DFT results

## CrZr2NbN4 (I-4m2)
PBEsol+DMFT results
computed band gap: 0.00 eV

## niobium cobalt nickel silicide Nb2CoNiSi2 (R-3m)
r2SCAN+rVV10 results
average DOS within approximately ±0.2 eV of the Fermi level: 0.760 states/eV per atom

## SrAsH (R3m), +0.75% biaxial strain in the (0001) plane
HSE06 results
strong-absorption onset (α = 10 μm⁻¹): 2.580 eV
optical reflectivity at a wavelength of 589 nm: 22.32 %
index of refraction n for 589 nm light: 2.791
extinction coefficient at 589 nm: 0.000
index of refraction n for 193 nm light: 2.309
extinction coefficient at 193 nm: 1.496

## B2 CuZr
EAM (force field) results
volume: 16.7 Å3/atom

## ordered In0.5Al0.5Bi (Cm)
PBEsol results
total energy with respect to the I-42d-ordered phase: 11.16 meV atom⁻¹

## Ba-Au compound BaAu2 (Cmmm)
HSE06 results
bulk modulus B: 46 GPa

## cadmium telluride CdTe (P42/mnm), +1.12% shear strain between [001] and [110]
HSE06 results
computed band gap: 1.62 eV
observed: unstrained CdTe (F-43m): band gap 1.45 eV (298 K)

## niobium fluoride NbF4 (I4/mmm), +3% biaxial strain in the (001) plane, other dimensions held
r2SCAN+D3(BJ) results
strain energy E_s: 22.84 meV atom⁻¹
average in-plane stress (tensile positive): 8.532 GPa

## manganese gallium silicide Mn3Ga2Si (Cmmm)
PBEsol results
lowest zone-center optical phonon frequency (negative if imaginary): 167.5 cm-1

## Li2HgSnS2Se2 (Fmm2)
PET-MAD-S 1.6 (machine-learned potential) results
formation energy from the elements: -0.85 eV per atom

## Au-Zn-Ga compound Au6ZnGa (Pmmm)
PET-OMat-S (machine-learned potential) results
remark: doubtful: it relaxed to a cell whose proportions differ from the given one's by over 8%
volume: 17.3 Å3/atom

## CaCu4SbAs (Cmmm)
WC results
average DOS within approximately ±0.4 eV of the Fermi level: 0.247 states/eV per atom

## Rb2K2Zn2SnSi (Amm2)
SCAN0 results
computed band gap: 1.53 eV

## UMn2Ge2 (I4/mmm)
r2SCAN results
remark: doubtful
volume: 18.7 Å3/atom
observed: volume 17.12 Å³/atom (diffraction)

## chromium vanadium telluride CrV2Te4 (C2/m)
PBEsol results
volume: 21.1 Å3/atom

## A15 V3Pd (Pm-3n)
PBEsol results
volume: 13.4 Å3/atom
observed: volume 13.96 Å³/atom (diffraction)

## Ba-Ni-Sn-Bi compound Ba2Ni4Sn3Bi (P-4m2)
LDA results
volume: 21.3 Å3/atom

## CaGe2O5 (P-1), -2.25% biaxial strain in the (001) plane
PET-OMat-S (machine-learned potential) results
volume: 11.5 Å3/atom
observed: unstrained CaGe2O5 (P-1): volume 11.35 Å³/atom (diffraction)

## Sr2Li2STeF2 (P4mm)
rev-vdW-DF2 results
volume: 19.7 Å3/atom

## cadmium tin zinc telluride Cd2SnZn2Te5 (Cm), Cm order with 53% unlike pairs
WC results
remark: doubtful: the cells may differ in a second way, such as a distortion that only some of them made, so their differences needn't come from the stated change
computed band gap: 0.85 eV

## Ni-Ag-Cu-Ir compound NiAg2Cu2Ir2 (P1), Cm order with 82% unlike pairs
r2SCAN+rVV10 results
average DOS within approximately ±0.4 eV of the Fermi level: 1.067 states/eV per atom

## hafnium chromium titanium nitride HfCr2TiN2 (Pm), +2.25% shear strain between [100] and [010]
r2SCAN results
average DOS within approximately ±0.2 eV of the Fermi level: 0.322 states/eV per atom
spin polarisation in the vicinity of the Fermi level: -28.95 %
max. atomic spin moment m_s: 1.601 Bohr magnetons

## GdRuGe2 (P21/m)
r2SCAN results
computed band gap: 0.00 eV

## C4H6N2S2Pb (Pmmn)
SevenNet-0+D3(BJ) (machine-learned potential) results
lowest zone-center optical phonon frequency (negative if imaginary): -86.58 cm-1

## SrZnYTaO6 (F-43m)
SCAN+rVV10 results
computed band gap: 2.82 eV

## Co-Ir compound Co2Ir (I4/mcm)
MACE-MPA-0 (machine-learned potential) results
volume: 13.5 Å3/atom

## TaPd7 (Fm-3m)
OFR2 results
computed band gap: 0.00 eV

## calcium lanthanum tin oxide CaLa2SnO6 (R-3)
SG4 results
electron band mass: 0.56 m0

## Ni-Li-Sn compound Ni5Li2Sn (I4/mmm)
v2-sregTM results
computed band gap: 0.00 eV

## Ta3Nb3Pt2 (Pmm2)
r2SCAN results
Θ_D (elastic): 336.3 K

## Cd2Al (Immm)
SevenNet-l3i5 (machine-learned potential) results
remark: doubtful: it relaxed to a cell whose proportions differ from the given one's by over 8%
highest phonon frequency at q = 0 for the cell used in the calculation: 166.2 cm-1

## Mo3ReSe4Te4 (Pm)
r2SCAN+rVV10 results
cell length a: 5.969 Å
b-axis lattice constant: 3.383 Å
cell length c: 13.69 Å
ρ: 7.812 g/cm³
average nearest-neighbor distance: 2.592 Å
lattice parameter β (conventional cell): 90.02 deg